Simulation summary

* Al6Se5S, sheet: DFT (PBEsol) (remark: doubtful) hole conductivity effective mass (directional harmonic mean) 3.012 m_0
* Al2PAs in P3m1, +1.5% uniaxial strain along [11-20], other dimensions held: r2SCAN meta-GGA energy difference ΔE with respect to the unstrained lattice 2.316 meV per atom, σ (uniaxial, tension positive) 2.257 GPa
* GeN8Si5 in Pm, under uniaxial strain of +3% in the [100] direction: DFT (PBEsol) a-axis lattice constant 7.927 Å, unit cell dimension b 2.939 Å, unit cell dimension c 7.712 Å, density 3.501 g/cm^3, mean distance to the closest neighbouring atom 1.752 Å, distance from nitrogen to the closest atom in its first coordination shell 1.723 Å
* NiAg2Hg in C2/m: DFT (PBE) volume per atom 17.0 A^3/atom
* hexagonal close-packed Ti, under biaxial strain of -0.8% in the (0001) plane: DFT (PBE) minimum optical phonon frequency ω_min at the Γ point (imaginary modes negative) 130.4 cm⁻¹
* MnFe2CoNi8 intermetallic in P4mm: vdW-DF-cx net spin moment 1.26 μ_B/atom
* CPb3 in Pm, under uniaxial strain of -3.6% in the [100] direction: r2SCAN+rVV10 volume per atom 28.2 A^3/atom
* In4PSb3 in P-43m: MACE-MPA-0+D3(BJ) (machine-learned potential) B0 48 GPa
* TiHfCN in P4/mmm: DFT (PBEsol) volume per atom 10.8 A^3/atom
* 8H-ZnS in P63mc, -2% biaxial strain in the (0001) plane: DFT (PBEsol) hole conductivity effective mass (directional harmonic mean) 0.416 m_0, energy difference ΔE with respect to the unstrained lattice 8.283 meV per atom, average of the two in-plane principal stresses (tension taken as positive) -3.352 GPa; vs measured: unstrained ZnS (phase not stated): hole mass = 0.58 m_e
* rock-salt SSn in Fm-3m: PET-MAD-S 1.6 (machine-learned potential) volume per atom 24.7 A^3/atom; vs measured: volume = 24.39 Å³/atom (diffraction)
* trigonal Te: DFT (PBE) GH 15.36 GPa, E_VRH 37.27 GPa, elastic stiffness coefficient c11 30.21 GPa, elastic stiffness coefficient c12 7.04 GPa, elastic stiffness coefficient c13 20.69 GPa; vs measured: shear modulus = 16.7 GPa (A8), Young's modulus = 41 GPa, C11 = 32.7 GPa (single crystal, 295 K, sound velocity), C12 = 8.45 GPa (single crystal), C13 = 25.7 GPa (single crystal)
* Hg3PtSe3Te in P4/mmm: RPBE theoretical band gap 0.00 eV
* hafnium tungsten oxide HfWO5 in I4mm, at 3 gigapascals: HSE06@PBE theoretical band gap 3.34 eV
* Ir2Pt2AlAs in P4mm: LAK D(E) averaged from about 0.2 eV below to about 0.2 eV above EF 0.596 states/eV per atom
* Se2Te3Zn5 in Cm: r2SCAN0 theoretical Eg (direct) 2.807 eV
* B5InN6 in P-6m2: DFT (PBE) (remark: doubtful) D(E) averaged from about 0.4 eV below to about 0.4 eV above EF 0.072 states/eV per atom
* Ba2Br3Fe4P3 in Amm2, under uniaxial strain of +3% in the [100] direction: PET-OMat-S (machine-learned potential) energy difference ΔE with respect to the unstrained lattice 3.057 meV per atom, σ (uniaxial, tension positive) 1.319 GPa
* FeMn in Pm-3m: r2SCAN meta-GGA formation energy 0.25 eV per atom
* AgCu2Al2 intermetallic in R3m: EAM (force field) GH 34.80 GPa, E_VRH 94.69 GPa, elastic stiffness coefficient c11 174.1 GPa, elastic stiffness coefficient c12 90.56 GPa, elastic stiffness coefficient c13 79.38 GPa, elastic stiffness coefficient c33 172.4 GPa
* rhombohedral BiFeO3 in R3c, under biaxial strain of +1.5% in the (0001) plane: DFT (PBEsol) largest local magnetic moment (spin contribution) 3.631 μ_B, energy difference ΔE with respect to the unstrained lattice 4.754 meV per atom, average of the two in-plane principal stresses (tension taken as positive) 4.435 GPa; vs measured: unstrained BiFeO3 (rhombohedrally distorted perovskite, R3c): ordered moment = 4.11 μB (single crystal, for Fe)
* cadmium tin oxide CdSn5O6 in Cm: PBE+D3(BJ) density 6.393 g/cm^3, mean distance to the closest neighbouring atom 2.203 Å, a-axis lattice constant 10.32 Å, unit cell dimension b 5.454 Å, unit cell dimension c 7.666 Å, β (conventional cell) 105.2 degrees
* TaW7 intermetallic in P2/m, under uniaxial strain of -2.25% in the [001] direction: DFT (PBEsol) a-axis lattice constant 2.763 Å, unit cell dimension b 9.004 Å, unit cell dimension c 5.130 Å, density 19.38 g/cm^3, mean distance to the closest neighbouring atom 2.696 Å, distance from tantalum to the closest atom in its first coordination shell 2.697 Å
* ε-H2Ti, under biaxial strain of -1.6% in the (001) plane: rSCAN D(E) averaged from about 0.2 eV below to about 0.2 eV above EF 0.472 states/eV per atom, mean carrier speed at the Fermi energy 2.135 10⁵ m/s
* indium gallium aluminum arsenide InGa4AlAs6 in Cm: GFN1-xTB (tight binding) volume per atom 23.8 A^3/atom
* barium tantalum telluride BaTaTe3 in P63/mmc: PET-OMAD-S (machine-learned potential) volume per atom 30.6 A^3/atom
* Pt2CuAu in Fm-3m: WC theoretical band gap 0.00 eV
* hexagonal MoP: PET-OMAD-S (machine-learned potential) (remark: without LO-TO splitting) ω_max(Γ) 401 cm⁻¹; vs measured: highest zone-centre phonon = 409 cm⁻¹ (single crystal, Raman at room temperature)
* lanthanum manganese vanadium oxide La2MnVO6 in P21/c: PBE+U a-axis lattice constant 5.612 Å, unit cell dimension b 5.720 Å, unit cell dimension c 9.799 Å, β (conventional cell) 124.8 degrees
* cadmium zinc telluride CdZnTe2 in P63mc: DFT (PBEsol) theoretical band gap 0.53 eV
* Ge2Pd5PtSi in Pm, under uniaxial strain of +2% in the [100] direction: RPBE D(E) averaged from about 0.2 eV below to about 0.2 eV above EF 0.222 states/eV per atom
* hafnium tantalum niobium nitride HfTaNb4N6 in P3m1: MACE-MPA-0 (machine-learned potential) formation energy -1.14 eV per atom